formula	space group	case	functional	remark	result	experiment
InCu$_{3}$O$_{2}$	R$\bar{3}$m	(0001) facet, film thickness 6.5 Å	PBE+U+D3(BJ)	doubtful: it includes the strain energy of another functional's geometry	γ$_{surf}$ 0.40 J m⁻²	-
Ge4ZrNbTi2O16	I222	-	MACE-MPA-0 (machine-learned potential)	-	ΔE$_{f}$ -2.42 eV/atom	-
RhCo$_{2}$	Immm	(001) facet, film thickness 11.5 Å	DFT-PBEsol	doubtful	density of electronic states g(E) within roughly 0.2 eV on either side of the Fermi level 1.413 states/eV per atom	-
In$_{3}$P$_{2}$Sb	Imm2	-	PBE+D4	-	volume per atom 28.6 Å^3/atom	-
Zr2Pt2GeSi	R3m	-	PET-OMat-S+D3(BJ) (machine-learned potential)	-	compression modulus 161 GPa	-
HfTiO$_{4}$	P2$_{1}$	-	DFT-PBEsol	-	a-axis length 4.945 angstrom; b-axis lattice constant 5.033 angstrom; c-axis length 5.113 angstrom; calculated density 7.683 g/cm³; average distance from each atom to its closest neighbor 1.984 angstrom; β (conventional cell) 99.51 °	HfTiO4 (Pbcn): density 7.21 g/cm³
SnGeBr$_{2}$I$_{2}$	P2/m	-	rVV10	-	calculated minimum vertical band gap 1.576 eV	-
AgAl$_{3}$	-	(11$\bar{2}$0) slab, film thickness ~10 Å	RPBE	-	work function φ 3.84 eV	-
HfSnO$_{4}$	P$\bar{4}$2$_{1}$m	neutral V$_{\mathrm{Hf}}$ center, periodic cell with 48 atoms	DFT-PBEsol	-	average outward movement of the atoms coordinating the defect site 0.128 angstrom; greatest distance moved by any host atom 0.234 angstrom	-
rock-salt LaAs	-	-	DFT-r2SCAN	-	volume per atom 29.8 Å^3/atom	volume 29.09 Å³/atom (diffraction)
CoNiSi$_{4}$	R$\bar{3}$m	(10$\bar{1}$0) facet, film thickness 5.4 Å	DFT-r2SCAN	-	work function φ 4.88 eV	-
fluorite-type CoSi2	Fm-3m	Pd substituting for Co, 12.5% Pd	DFT-PBE	-	a-axis length 5.419 angstrom; mean dopant-site bond length (CN = 8) 2.471 angstrom; volume change per atom 2.685 %	-
Sn$_{2}$SiGeO$_{8}$	Immm	-	DFT (LDA)	-	volume per atom 10.1 Å^3/atom	-
Al$_{3}$GaP$_{4}$	P$\bar{4}$3m	neutral P$_{\mathrm{i}}$ center, 32-site supercell, all Δμ = 0 relative to the elemental phases	PET-OMat-S (machine-learned potential)	-	ΔE$_{f}$ 3.18 eV	-
Mo2TiWTe8	Cm	neutral Vac_Mo, 24 atoms per supercell	rVV10	-	density of electronic states g(E) within roughly 0.4 eV on either side of the Fermi level 0.650 states/eV per atom	-
CoNiGe$_{2}$	Pmn2$_{1}$	neutral Ni$_{\mathrm{Co}}$ center, periodic cell with 32 atoms	DFT-PBE	-	average outward movement of the atoms coordinating the defect site 0.015 angstrom; greatest distance moved by any host atom 0.108 angstrom	-
CoCu	C2/m	(100) facet, film thickness 14.4 Å	DFT-PBE	-	average distance from each atom to its closest neighbor 2.422 angstrom; vertical distance between the film's topmost and bottommost nuclei 12.46 angstrom; shortest interatomic distance 2.315 angstrom	-
TaNbAsP	Imm2	(010) facet, film thickness 6.8 Å	DFT-PBEsol	-	work function φ 4.73 eV	-
PbSiC2	R3m	(11-20) surface, 6.8 Å film	PBEsol+D3(BJ)	-	valence band maximum below the vacuum level 3.91 eV	-
In2PSb	R3m	(11-20) surface, 6.7 Å film	revPBE+D3(BJ)	-	valence band maximum below the vacuum level 4.78 eV	-
β-Li$_{5}$AlO$_{4}$	-	(010) facet, film thickness 6.4 Å	PBE0@PBE	-	calculated VBM–CBM gap 5.26 eV	-
TiMoSi$_{2}$	Imm2	-	DFT-PBEsol	-	density of electronic states g(E) within roughly 0.2 eV on either side of the Fermi level 0.416 states/eV per atom; average v$_{F}$ 4.642 10⁵ m/s	-
Mg$_{4}$H$_{2}$O$_{5}$	P$\bar{3}$m1	2D slab, 2L	PBE+D3(BJ)	-	cleavage energy E$_{cl}$ 0.75 J m⁻²	-
TaPbSe$_{2}$	P$\bar{6}$m2	-	DFT-PBEsol	-	volume per atom 23.7 Å^3/atom	volume 23.96 Å³/atom (diffraction)
Ga$_{4}$SSe$_{3}$	Cm	-	PBE+D3(BJ)	-	conduction-band effective mass 0.14 m0	-
CrB-type CaSi	-	(001) facet, film thickness 7.7 Å	DFT-r2SCAN	-	calculated VBM–CBM gap 0.00 eV	-
Ge$_{3}$F$_{8}$	P2$_{1}$/c	P$_{\mathrm{Ge}}$ center (6-fold site), 8.33% P-doped	r²SCAN+rVV10	-	a-axis length 4.848 angstrom; b-axis lattice constant 5.029 angstrom; c-axis length 12.64 angstrom; mean dopant-site bond length (CN = 6) 1.620 angstrom; volume change per atom 1.428 %	-
AlB2-type NbB$_{2}$	P6/mmm	neutral V$_{\mathrm{Nb}}$ center, Nb-rich environment, 24 atoms per supercell	DFT-PBEsol	-	ΔE$_{f}$ 2.36 eV	-
VTaMoNbO$_{8}$	Cmm2	-	WC	doubtful: it includes the strain energy of another functional's geometry	alloy formation enthalpy from the Cmm2 parent compounds VTa$_{2}$NbO$_{8}$ and VMo$_{2}$NbO$_{8}$ 42.09 meV per atom	-
TaVC	P3m1	(11-20) surface, 7.6 Å film	DFT-PBE	-	average distance from each atom to its closest neighbor 2.033 angstrom; vertical distance between the film's topmost and bottommost nuclei 5.960 angstrom; shortest interatomic distance 1.953 angstrom	-
zinc-blende FeN	F-43m	(110) surface, 10.5 Å film	WC	-	density of electronic states g(E) within roughly 0.2 eV on either side of the Fermi level 0.695 states/eV per atom	-
MoCrAl	I4mm	(110) surface, 11.0 Å film	PW91	doubtful: it includes the strain energy of another functional's geometry	γ$_{surf}$ 2.22 J m⁻²	-